{"formula": "trigonal ordered MoSe1.5Te0.5", "sg": "P3m1", "case": "neutral Se antisite on the Te site, under -1.5% of biaxial strain in the (0001) plane, 24-atom cell", "xc": "HSE06@PBE", "theoretical widest gap in the density of states around EF [eV]": 1.138, "theoretical energy separation between the highest filled and lowest empty states [eV]": 1.138, "experiment": "MoSe1.5Te0.5 (alloy, P63/mmc): optical gap = 1.42 eV (1 layer, photoluminescence peak)"}
{"formula": "hcp Ru", "sg": "P63/mmc", "xc": "PBE", "V/N [A^3/atom]": 13.7, "experiment": "volume = 13.57 Å³/atom (diffraction)"}
{"formula": "Bi3SbTe3Se3", "case": "sheet", "xc": "PBEsol", "enthalpy of formation [eV/atom]": -0.23}
{"formula": "orthorhombic SrBiO2I", "sg": "Cmcm", "case": "(100) face, 8.8 Å film", "xc": "HSEsol", "theoretical minimum direct band gap [eV]": 1.905}